GGA-PBEsol predicts that beta-Ga2O3 (space group C2/m) (-1.2% isotropic strain within the (001) plane) has a V/N of 10 A^3/atom. Experimentally, unstrained Ga2O3 (C2/m) has a volume of 10.44 Å³/atom (273 K, diffraction).
GGA-PBE predicts that GaIn (space group I-4m2) has a D_calc of 6.376 g/cm3, a mean nearest-neighbor separation of 2.921 Å, a unit-cell parameter a of 5.645 Å, a unit cell dimension c of 3.017 Å and a mean In-site bond distance (CN = 6) of 2.953 Å.
PET-MAD-S 1.6 (machine-learned potential) predicts that SnGe (space group I-4m2) (+1.6% biaxial strain in the (001) plane) has an elastic strain energy of 3.336 meV/atom and an avg. in-plane stress (+ = tension) of 1.147 GPa.
HSE03 gives O4TiZr (space group C2/m) (-0.75% isotropic strain within the (010) plane) a calculated direct gap E_g,dir of 4.847 eV. As measured, unstrained O4TiZr (alloy, Pbcn) has a band gap of 3.65 eV (diffuse reflectance at room temperature).
GGA-PBE predicts that BrCl3Li4 (space group R-3m) (pressurized to 4 GPa) has a unit-cell parameter a of 3.586 Å, a unit cell dimension c of 35.06 Å, a D_calc of 2.731 g/cm3, a mean nearest-neighbor separation of 2.522 Å, a shortest Li–neighbor distance in the first coordination shell of 2.508 Å and a maximum distance from Li to its first-shell neighbors of 2.610 Å.
PBE+D3(BJ) gives HfZrS4 (space group P-3m1) an elastic stiffness c33 of 45.51 GPa, an elastic stiffness c44 of 12.70 GPa and a Poisson's ratio (Hill) of 0.212.
PBE0@PBE gives GaInO3 (space group C2/m) a calculated direct gap E_g,dir of 3.748 eV. In experiments on GaInO3 (C2/m), the band gap is 3.3 eV (β-Ga2O3 type, approximate).
GGA-PBEsol gives Sr2HfRuO6 (space group I4/m) (+1% biaxial strain in the (100) plane) a unit cell dimension c of 8.120 Å, a D_calc of 7.135 g/cm3, a mean nearest-neighbor separation of 2.116 Å, a shortest Hf–neighbor distance in the first coordination shell of 2.046 Å, a maximum distance from Hf to its first-shell neighbors of 2.063 Å and a (100) out-of-plane strain of -0.857 %.